Calculated properties

Compound	Symmetry	Case	expt.	Method	Remark	Volume per atom [A^3/atom]
baddeleyite-type titanium dioxide	-	under 12 GPa pressure	TiO2 (P21/c) at ambient pressure: volume 8.68 Å³/atom (diffraction)	DFT (PBEsol)	-	9
tetragonal strontium rhodium phosphide SrRh₂P₂	I4/mmm	-	-	MS2	-	18
trigonal scandium lutetium aluminum oxide ScLuAl₂O₆	P3̄m1	-	-	DFT (PBE)	-	11
tetragonal NaSr₂SiI	P4mm	-	-	r2SCAN meta-GGA	-	43
CsCl-type titanium aluminide	-	-	-	r2SCAN meta-GGA	-	16
tetragonal stannous fluoride	P4₁2₁2	+0.8% uniaxial deformation along [100]	unstrained SnF2 (P212121): volume 18.11 Å³/atom (diffraction)	DFT (PBE)	-	20
cubic BaCaYTaO₆	F4̄3m	-	-	DFT (PBE)	-	15
rhombohedral hafnium tungsten carbide HfWC₂	R3̄m	-	-	DFT (PBEsol)	-	11
trigonal magnesium mercury zinc sulfide MgHgZn₂S₄	P3m1	P3m1 ordering, 30% unlike pairs	-	r2SCAN meta-GGA	-	22
Na2OsO4	P-62m	-2.4% biaxial strain in the (0001) plane	-	MACE-MPA-0 (machine-learned potential)	-	12
Hg3SbAs	Cmme	at 1.5 GPa	-	PET-MAD-S 1.6 (machine-learned potential)	doubtful	26
Zr4O7Te	Pmm2	+2.4% uniaxial strain along [010]	-	DFT (PBEsol)	-	14
monoclinic hafnium titanate	Pc	+1.2% uniaxial deformation along [010]	-	MACE-MPA-0 (machine-learned potential)	-	11
cubic germanium difluoride	Fm3̄m	-	GeF2 (P212121): volume 16.73 Å³/atom (diffraction)	rev-vdW-DF2	-	14
tetragonal calcium yttrium gallium oxide CaYGaO₄	I4mm	-	-	DFT (PBE)	-	12
orthorhombic lanthanum tungsten oxide La₂WO₆	P2₁2₁2₁	-1% uniaxial deformation along [010]	unstrained La2WO6 (Pmn21): volume 15.04 Å³/atom (298 K, diffraction)	r2SCAN meta-GGA	-	15
trigonal tungsten molybdenum nitride W₂MoN₃	P3m1	-	-	PET-OMAD-S (machine-learned potential)	-	11
tetragonal LaPbAlTiO₆	I4̄m2	-	-	r2SCAN meta-GGA	-	12
monoclinic Ga₄P₃As	Cm	-1.5% uniaxial deformation along [010]	-	PET-OMAD-S (machine-learned potential)	-	21
tetragonal barium zirconium tantalum oxide Ba₂ZrTaO₆	P4/mmm	-	-	DFT (PBE)	-	15
CuPt-ordered GaAlAs₂	R3m	-	-	MACE-MPA-0 (machine-learned potential)	-	24
rhombohedral yttrium scandate	R3̄	-	-	MACE-MPA-0 (machine-learned potential)	-	13
orthorhombic tungsten platinum silicide WPtSi	Cmcm	-	-	DFT-LDA	-	14
PbBi2HfO6	Pmm2	-	-	r2SCAN meta-GGA	-	17
Co2PtNiSi4	Pm	-1.2% uniaxial strain along [010]	-	SevenNet-l3i5 (machine-learned potential)	-	13
orthorhombic Ti₃Hf₂C₂N₃	Imm2	ε_biax = +2% in the (001) plane	-	DFT (PBE)	-	11
A15 V₃Co	-	ε_biax = +1.6% in the (001) plane	-	DFT (PBEsol)	-	12
CrMoN2	P-3m1	at 4 GPa	-	MACE-MPA-0 (machine-learned potential)	-	9
orthorhombic Pb₂ZnSe₂Te	Immm	-	-	DFT-LDA	-	26
cubic vanadium cobalt silicide VCoSi	F4̄3m	-	VCoSi (Pnma): volume 12.23 Å³/atom (293 K, diffraction)	DFT (PBE)	-	13
hexagonal manganese sulfide	P6₃/mmc	under 10 GPa pressure	MnS (F-43m) at ambient pressure: volume 21.95 Å³/atom (diffraction)	DFT (PBE)	-	13
Ge7Si5	Cm	-	-	Tersoff (force field)	-	21